Computed values

Crystal  Space group  System  Functional  Remark  Result  experimental value
hexagonal TiPdGe  P-62m, No. 189  Nb substituting for Pd (Nb_Pd), 5.56% Nb doping  hybrid DFT (HSE06)  -  density of states within about 0.4 eV of the Fermi energy 0.370 states/eV per atom  -
monoclinic AgGa2Al3  C2/m, No. 12  (010) slab, 13.0 Å thick  DFT (PBEsol)  -  surface formation energy 0.90 J m⁻²  -
monoclinic CaY2Cu2Al7  C2/m, No. 12  neutral C interstitial defect (C_i), supercell of 36 atoms  DFT (LDA)  -  density of states within about 0.4 eV of the Fermi energy 0.362 states/eV per atom  -
orthorhombic V5Au  Cmmm, No. 65  (100) slab, 8.7 Å thick  hybrid DFT (HSE06)  -  density of states within about 0.2 eV of the Fermi energy 0.758 states/eV per atom  -
tetragonal Sr2CuFeO3S  P4/nmm, No. 129  (100) slab, 9.6 Å thick  hybrid DFT (HSE06)  -  largest local magnetic moment (spin contribution) 4.053 Bohr magnetons  -
tetragonal TiAu2Cu  P4/mmm, No. 123  -  EAM (force field)  doubtful: it relaxed to a cell whose proportions differ from the given one's by over 8%  elastic tensor component C44 59.69 GPa; Voigt-Reuss-Hill Poisson ratio ν_VRH 0.414  -
rhombohedral Ba3As  R-3m, No. 166  (11-20) slab, 4.6 Å thick  DFT (r2SCAN)  -  density of states within about 0.2 eV of the Fermi energy 1.429 states/eV per atom  -
trigonal ordered PtS0.25Se1.75  P3m1, No. 156  Br substituting for Se (Br_Se) (site 1 of 7), substituted fraction x = 1/21  SOGGA  -  density of states within about 0.4 eV of the Fermi energy 0.296 states/eV per atom  -
Nb2VAu  P4/mmm  (110) surface, 6.8 Å film  hybrid DFT (HSE06)  -  calculated energy gap 0.00 eV  -
monoclinic Ag2CdSiSSe3  Cm, No. 8  -  hybrid DFT (HSE06)  -  formation energy per atom -0.49 eV per atom  -
tetragonal YAlSn2  P4/mmm, No. 123  neutral Y on the Sn site (Y_Sn), supercell of 32 atoms  TPSS  -  density of states within about 0.4 eV of the Fermi energy 0.506 states/eV per atom  -
monoclinic ordered MoSnSe3.5S0.5  Pm, No. 6  -  r2SCAN+rVV10  -  mass density 6.016 g/cc; avg. NN distance rNN 2.561 Å; lattice parameter along the a axis 6.530 Å; b 3.452 Å; c lattice constant 12.42 Å; β (conventional cell) 90.03 degrees  -
InBi (indium monobismuthide)  -  (010)-oriented slab, film thickness ~8 Å, plane indexed on the ordered lattice, Al replacing the outermost In atoms  hybrid DFT (HSE06)  -  calculated energy gap 0.00 eV  -
Ti2VO6  P42/mnm  neutral H interstitial, 36-atom cell  hybrid DFT (HSE06)  -  calculated gap between the highest occupied and lowest unoccupied levels 0.224 eV; net spin magnetisation per cell 5 Bohr magnetons; largest local magnetic moment (spin contribution) 0.992 Bohr magnetons  -
monoclinic AgAuS2  C2/m, No. 12  neutral Au vacancy (V_Au), 36-atom cell, chemical potentials of the pure elements  DFT (r2SCAN)  -  formation enthalpy 2.28 eV  -
tetragonal Mg4GaPb  P4/mmm, No. 123  -  DFT (LDA)  -  average volume per atom 23.5 Å³ per atom  -
Ag2CuSbTe4  I-42m  (100) surface, 9.3 Å film  DFT (r2SCAN)  -  density of states within about 0.2 eV of the Fermi energy 0.572 states/eV per atom  -
TiMoS2Te2  P-6m2  Sb substituting for Mo, 1 in 4  r2SCAN+rVV10  -  density of states within about 0.4 eV of the Fermi energy 0.456 states/eV per atom  -
CaY2Te3  -  (010)-oriented slab, thickness t ≈ 9 Å  DFT (LDA)  -  density of states within about 0.2 eV of the Fermi energy 0.492 states/eV per atom  -
Nb10Ge7  P-31m  -  hybrid DFT (HSE06)  -  density of states within about 0.4 eV of the Fermi energy 0.413 states/eV per atom  -
TaW5Mo3  P-1  Hf substituting for Ta, 1 in 4  MACE-MPA-0 (machine-learned potential)  -  ΔE_sub 0.29 eV  -
FeCo2Pt  P4/mmm  -  DFT (PBEsol)  -  formation energy per atom -0.08 eV per atom  -
AlIn2Ga3As2Sb4  C222  -  r2SCAN+D3(BJ)-ATM+SOC  -  density of states within about 0.4 eV of the Fermi energy 0.365 states/eV per atom  -
orthorhombic ordered In0.5Ga0.25Al0.25P  Amm2, No. 38  Si substituting for P (Si_P) (next to 2 Ga and 2 In), substituted fraction x = 1/24  DFT (r2SCAN)  -  lattice parameter along the a axis 4.011 Å; b 8.000 Å; c lattice constant 11.47 Å; mean distance between the dopant and its 4 nearest neighbours 2.471 Å; relative change in mean atomic volume 0.338 %  -
tetragonal BeGaAlTe4  I-4, No. 82  neutral Te vacancy (V_Te), 35-atom cell, chemical potentials of the pure elements  DFT (r2SCAN)  -  formation enthalpy 2.57 eV  -
tetragonal ZrTaRu  I4mm, No. 107  (100) slab, 11.1 Å thick  DFT (r2SCAN)  -  avg. NN distance rNN 2.665 Å; distance between the top and bottom atomic planes of the slab 9.771 Å; separation of the closest pair of atoms 2.496 Å  -
rhombohedral MgLa2VO6  R-3, No. 148  -  DFT (r2SCAN)  -  calculated energy gap 0.63 eV  -
Zr2N2O  Immm  under +3% of biaxial strain in the (100) plane (on the ordered crystal's own axes)  PBEsol+U  -  calculated maximum bandgap in the neighbourhood of the Fermi energy 1.728 eV; calculated gap between the highest occupied and lowest unoccupied levels 1.728 eV  -
trigonal PtPdTe3S  P3m1, No. 156  freestanding sheet, number of layers: 1  rVV10  -  formation energy per atom -0.17 eV per atom  -
hexagonal YV6Sn6  P6/mmm, No. 191  -  DFT (r2SCAN)  -  lattice parameter along the a axis 5.477 Å; c lattice constant 9.218 Å  a = 5.527, c = 9.191 Å (single crystal, single-crystal X-ray diffraction)
tetragonal BaSn2Ge2  I4/mmm, No. 139  -  rev-vdW-DF2  -  density of states within about 0.4 eV of the Fermi energy 0.379 states/eV per atom  -
rhombohedral SrNi3  R-3m, No. 166  -  DFT (r2SCAN)  -  density of states within about 0.4 eV of the Fermi energy 0.863 states/eV per atom; spin polarisation near the Fermi level -53.19 %; largest local magnetic moment (spin contribution) 0.494 Bohr magnetons  -